First-principles data

[GGA-PBEsol] ordered Si₀.₀₆₂₅Ge₀.₉₃₇₅ [P3m1], +1% biaxial strain in the (0001) plane (remark: doubtful): total energy per atom referenced to zero strain = 2.269 meV/atom
[GGA-PBE] Sc2V2GeSi [P4mm], -1% uniaxial strain along [100]: c lattice constant = 7.200 Å, theoretical density = 4.780 g/cm^3, average nearest-neighbour interatomic distance = 2.631 Å, d_min(Ge–first shell) = 2.611 Å, longest center-to-vertex distance in the Ge coordination polyhedron = 2.914 Å, mean transverse normal strain = 0.514 %
[GGA-PBE] ordered Ta₀.₆Nb₀.₄C [I4/mmm]: unit-cell parameter a = 3.170 Å, c lattice constant = 22.39 Å, theoretical density = 11.65 g/cm^3, average nearest-neighbour interatomic distance = 2.233 Å
[EAM (force field)] WCo₃PtNi₃ [P4̄m2], +1% uniaxial strain along [110]: total energy per atom referenced to zero strain = 0.191 meV/atom, uniaxial tensile stress (negative in compression) = 0.544 GPa
[DFT-LDA] InGa₂PAs₂ [P3m1]: calculated energy gap = 0.00 eV
[GGA-PBE] MoCrSe₆ [Fm3̄m]: heat of formation = 0.18 eV atom⁻¹
[DFT-LDA] Cd₃Zn₃STe₅ [Cm], -1% biaxial strain in the (001) plane: average volume per atom = 28.4 Å³/atom
[rVV10] GeO [Cmce]: average volume per atom = 15.6 Å³/atom
[GGA-PBEsol] AlAs [Cmcm]: average volume per atom = 18.1 Å³/atom [observed: AlAs (F-43m): volume 22.67 Å³/atom (diffraction)]
[GGA-PBEsol] VCr₂Sn [Fm3̄m] (remark: doubtful): lowest zone-center optical phonon frequency (negative if imaginary) = 190.4 cm-1
[GGA-PBEsol] PbMgSeTe [R3m], on the lattice of PbCdSeTe: calculated lowest direct bandgap = 0.807 eV
[AM05] fcc Ir [Fm-3m]: average volume per atom = 14.0 Å³/atom [observed: volume 14.15 Å³/atom (diffraction)]
[GGA-PBEsol] γ-Si₃N₄, -0.8% biaxial strain in the (110) plane: average volume per atom = 8.2 Å³/atom [observed: unstrained Si3N4 (P63/m): volume 10.42 Å³/atom (diffraction)]
[GGA-PBEsol] BiSb3Se3Te3, sheet, +3% uniaxial strain in its plane, at right angles to a shortest lattice vector, other dimensions held: total energy per atom referenced to zero strain = 4.815 meV/atom, uniaxial stress (tension positive) = 1.675 N/m
[optB88-vdW] ZrTiS₂Se₂ [P3m1], -3% biaxial strain in the (0001) plane: average volume per atom = 21.9 Å³/atom
[optB88-vdW] tetragonal BiOBr [P4/nmm], -0.75% uniaxial strain along [100]: average volume per atom = 21.9 Å³/atom [observed: unstrained BiOBr (P4/nmm): volume 20.64 Å³/atom (diffraction)]